Formula	Symmetry	Case	Functional	Computed VBM–CBM gap [eV]	experiment
orthorhombic SiGeCO2	C222_1	-	LDA	2.02	-
monoclinic Mg2ZnCuO4	Pm	-	HSEsol	0.00	-
trigonal ordered In0.5Ga0.5Se	P3m1	sheet, 4L	HSE06	1.33	-
monoclinic ordered Ge0.5Si0.5O2	Cc	-	HSE06@PBE	6.23	-
monoclinic Pb2Ge2Se2STe3	Cm	-	optB88-vdW	0.00	-
monoclinic Bi3SbSe3Te3	Pm	sheet, 1L	HSE06	0.92	-
orthorhombic SnS	Pnma	-	PBE0@PBE	1.53	band gap 1.08 eV (orthorhombic)
Pb2ZrTiO6	P4mm	-	PBE0	3.74	-
cubic ordered Al0.25Ga0.75N	P-43m	-	HSE06@PBE	3.65	Al0.25Ga0.75N (alloy, P63mc): band gap 3.95 eV (film, 106 nm, 300 K, spectroscopic ellipsometry)
orthorhombic BiSeCl(001) slab	Pnma	7.5 Å thin film	PBEsol	1.77	-
wurtzite ZnS	P63mc	(10-10) surface, 16.7 Å film	PBE0@PBE	4.03	bulk ZnS (2H, P63mc): band gap 3.91 eV (2 K, gap at Gamma)
CdHgZn2S4	P3m1	(11-20) surface, 9.8 Å film	HSE06@PBE	2.56	-
trigonal Ge4Si3C(11-20) slab	P3m1	3.7 Å thin film	r2SCAN	0.85	-
monoclinic ZrSnS4	P2/m	sheet, 2L	r²SCANh	1.05	-
ordered PtGe0.5Si0.5	-	(100) film, ~7 Å thick, indexed on the ordered crystal's axes, outermost Ge replaced by Zr	LDA	0.00	-
trigonal ZrMoTeO8	P3m1	sheet, 2L	PBE	3.17	-
tetragonal Ni2TlS2(101) slab	I4/mmm	3.6 Å thin film	r2SCAN	0.00	bulk Ni2TlS2 (I4/mmm): band gap 0 eV (a metal, no gap)
cubic KCdCl3	Pm-3m	-	RPBE	1.95	-
zinc-blende GaN(110) slab	F-43m	9.5 Å thin film	GLLB-SC	3.26	bulk GaN (cubic, F-43m): band gap 3.3 eV
SnCN2H5I2Br	Pm	-	HSE06@PBE	0.92	-
AlIn2Ga9N12	Cm	-	HSE06@PBE	2.75	-
cubic HfSiO4(110) slab	F-43m	8.7 Å thin film	HSE06@PBE	2.52	bulk HfSiO4 (amorphous): band gap 6.0 eV
GeSiN2O	Cc	-	revPBE	3.70	-
trigonal MgCd2Cl6	P-31m	-	HSE06@PBE	5.11	-
rhombohedral ordered Ga0.8Al0.2Sb(11-20) slab	R3m	8.7 Å thin film	PBE0	1.75	Ga0.8Al0.2Sb (alloy, F-43m): band gap 0.94 eV (300 K, cast ingot, p-type 8.6e17 to 2.8e18 cm-3, optical)
monoclinic Ga3PAsSb(010) slab	Cm	8.2 Å thin film	PBE0@PBE	2.32	-
trigonal ordered Mg0.25Zn0.75O(11-20) slab	P3m1	8.1 Å thin film	PBE+D3(BJ)	1.90	Mg0.25Zn0.75O (alloy, P63mc): band gap 3.83 eV (film, optical absorption)
ZrSSe	-	sheet	HSE06	1.39	-
Y2BNBr2	Cm	-	LDA	0.00	-
orthorhombic NbMo2(100) slab	Fmmm	4.8 Å thin film	WC	0.00	-
zinc-blende Si0.5Sn0.5(110) slab	-	4.3 Å thick hydrogen-passivated film	HSE06@PBE	2.57	-
metacinnabar (HgS)	-	(110) face, 22.9 Å thin film	LAK	0.49	HgS (F-43m): optical gap 0.54 eV (film, absorption edge from transmission and reflection)